Computed values

Task: estimate the GGA-PBEsol result for tetragonal ZnIn₂SnP₄ (I4̄2m, tetragonal) (remark: without LO-TO splitting).
Answer: highest phonon wavenumber at q = 0 (without LO–TO splitting) 348 cm⁻¹

Q: What does r²SCAN give for tetragonal AlHf₄N₄ (I4/m, tetragonal) (under 4 GPa pressure) (remark: without LO-TO splitting)?
A: The highest phonon wavenumber at q = 0 (without LO–TO splitting) is 566 cm⁻¹.

Q: What does r²SCAN give for tetragonal Sc₂ZrGaC (P4/mmm, tetragonal) (cell parameters taken from Sc₂TiGaC) (remark: without LO-TO splitting)?
A: The highest phonon wavenumber at q = 0 (without LO–TO splitting) is 779 cm⁻¹.

Q: What does GGA-PBEsol give for hexagonal Li₅Ag (P6̄2m, hexagonal) (remark: without LO-TO splitting)?
A: The highest phonon wavenumber at q = 0 (without LO–TO splitting) is 376 cm⁻¹.

Q: What does r2SCAN+D3(BJ) give for trigonal Te₄As₃PI₄ (P3m1, trigonal) (+1.6% [11̄00] uniaxial strain) (remark: without LO-TO splitting)?
A: The highest phonon wavenumber at q = 0 (without LO–TO splitting) is 256 cm⁻¹.

Q: What does GGA-PBEsol give for MnCoNiCd (F-43m) (remark: without LO-TO splitting)?
A: The highest phonon wavenumber at q = 0 (without LO–TO splitting) is 244 cm⁻¹.

Q: What does SevenNet-0 (machine-learned potential) give for monoclinic CdCu₂SnTe₃Se (Cm, monoclinic) (remark: without LO-TO splitting)?
A: The highest phonon wavenumber at q = 0 (without LO–TO splitting) is 175 cm⁻¹.

Task: estimate the MACE-MPA-0 (machine-learned potential) result for Cs2KRbS2 (P-4m2) (remark: without LO-TO splitting).
Answer: highest phonon wavenumber at q = 0 (without LO–TO splitting) 147 cm⁻¹

Task: estimate the rVV10 result for monoclinic Hf₃S₄Te₂ (C2/m, monoclinic) (+2% (100) biaxial strain) (remark: without LO-TO splitting).
Answer: highest phonon wavenumber at q = 0 (without LO–TO splitting) 307 cm⁻¹

Q: What does GGA-PBEsol give for monoclinic GeSiC (Cm, monoclinic) (remark: without LO-TO splitting)?
A: The highest phonon wavenumber at q = 0 (without LO–TO splitting) is 970 cm⁻¹.

Task: estimate the HSE result for tetragonal CaPtN (P4₂/mmc, tetragonal) (remark: without LO-TO splitting).
Answer: highest phonon wavenumber at q = 0 (without LO–TO splitting) 895 cm⁻¹

Q: What does PET-MAD-S 1.6 (machine-learned potential) give for tetragonal ordered Sc₀.₆Ga₀.₂Al₀.₂N (I4mm, tetragonal) (remark: without LO-TO splitting)?
A: The highest phonon wavenumber at q = 0 (without LO–TO splitting) is 770 cm⁻¹.

Task: estimate the r²SCAN result for NiTi (P21/m) (+1.2% shear strain between [100] and [010]) (remark: without LO-TO splitting).
Answer: highest phonon wavenumber at q = 0 (without LO–TO splitting) 258 cm⁻¹

Task: estimate the GGA-PBEsol result for rhombohedral MgTiN₂ (R3̄m, rhombohedral) (remark: without LO-TO splitting).
Answer: highest phonon wavenumber at q = 0 (without LO–TO splitting) 680 cm⁻¹

Q: What does r²SCAN give for monoclinic Cu₂MnSnOSe₃ (Cm, monoclinic) (remark: without LO-TO splitting)?
A: The highest phonon wavenumber at q = 0 (without LO–TO splitting) is 481 cm⁻¹.

Q: What does r²SCAN give for rhombohedral ZrSiC₂ (R3m, rhombohedral) (remark: without LO-TO splitting)?
A: The highest phonon wavenumber at q = 0 (without LO–TO splitting) is 833 cm⁻¹.

Q: What does PBEsol+D3(BJ) give for monteponite (CdO) (remark: without LO-TO splitting)?
A: The highest phonon wavenumber at q = 0 (without LO–TO splitting) is 273 cm⁻¹.
Experiment gives it a highest zone-centre phonon of 262 cm⁻¹ (rocksalt, infrared measurements).

Q: What does r²SCAN give for rhombohedral Ag₂InSnSb₂ (R3m, rhombohedral) (-0.75% [0001] uniaxial strain) (remark: without LO-TO splitting)?
A: The highest phonon wavenumber at q = 0 (without LO–TO splitting) is 136 cm⁻¹.

Q: What does r²SCAN give for monoclinic Ga₄NP₂As (Cm, monoclinic) (+1.2% (001) biaxial strain) (remark: without LO-TO splitting)?
A: The highest phonon wavenumber at q = 0 (without LO–TO splitting) is 557 cm⁻¹.

Q: What does HSE06+D3(BJ) give for monoclinic GaSeF (C2/m, monoclinic) (remark: without LO-TO splitting)?
A: The highest phonon wavenumber at q = 0 (without LO–TO splitting) is 555 cm⁻¹.

Task: estimate the DFT-LDA result for tetragonal NbRh (P4/mmm, tetragonal) (+1.6% (100) biaxial strain) (remark: without LO-TO splitting).
Answer: highest phonon wavenumber at q = 0 (without LO–TO splitting) 215 cm⁻¹

Task: estimate the GGA-PBEsol result for MgHgZn2Se4 (P-4m2) (-1.5% biaxial strain in the (001) plane) (remark: without LO-TO splitting).
Answer: highest phonon wavenumber at q = 0 (without LO–TO splitting) 322 cm⁻¹

Task: estimate the r2SCAN+rVV10 result for SnPS3 (R-3) (-3% uniaxial strain along [11-20], other dimensions held) (remark: without LO-TO splitting).
Answer: highest phonon wavenumber at q = 0 (without LO–TO splitting) 572 cm⁻¹

Q: What does GGA-PBEsol give for Ba2AlTaO6 (Fm-3m) (at 8 GPa) (remark: without LO-TO splitting)?
A: The highest phonon wavenumber at q = 0 (without LO–TO splitting) is 828 cm⁻¹.

Task: estimate the r2SCAN+D3(BJ) result for triclinic ordered Zn₀.₅Cd₀.₅AlCl₄ (P1, triclinic) (remark: without LO-TO splitting).
Answer: highest phonon wavenumber at q = 0 (without LO–TO splitting) 545 cm⁻¹

Task: estimate the GGA-PBEsol result for trigonal SrSc₂ZrO₆ (P3̄m1, trigonal) (remark: without LO-TO splitting).
Answer: highest phonon wavenumber at q = 0 (without LO–TO splitting) 794 cm⁻¹

Task: estimate the GGA-PBEsol result for tetragonal Ga₂S₂Te (I4₁md, tetragonal) (remark: without LO-TO splitting).
Answer: highest phonon wavenumber at q = 0 (without LO–TO splitting) 377 cm⁻¹

Task: estimate the GGA-PBEsol result for trigonal KAgZrF₆ (P312, trigonal) (remark: without LO-TO splitting).
Answer: highest phonon wavenumber at q = 0 (without LO–TO splitting) 556 cm⁻¹

Task: estimate the PET-OMAD-S+D3(BJ) (machine-learned potential) result for trigonal Mo₃S₃Se₂Te (P3m1, trigonal) (+1.6% strain along the [11̄00] axis, no transverse cell relaxation) (remark: without LO-TO splitting).
Answer: highest phonon wavenumber at q = 0 (without LO–TO splitting) 437 cm⁻¹

Q: What does r²SCAN give for marshite (CuI) (remark: without LO-TO splitting)?
A: The highest phonon wavenumber at q = 0 (without LO–TO splitting) is 130 cm⁻¹.
When it is measured, the highest zone-centre phonon is 126 cm⁻¹ (300 K, inelastic neutron scattering).

Q: What does BLYP give for tetragonal MgZrZn (P4/nmm, tetragonal) (remark: without LO-TO splitting)?
A: The highest phonon wavenumber at q = 0 (without LO–TO splitting) is 235 cm⁻¹.

Task: estimate the r²SCAN result for orthorhombic SrY₂O₄ (Cmcm, orthorhombic) (remark: without LO-TO splitting).
Answer: highest phonon wavenumber at q = 0 (without LO–TO splitting) 601 cm⁻¹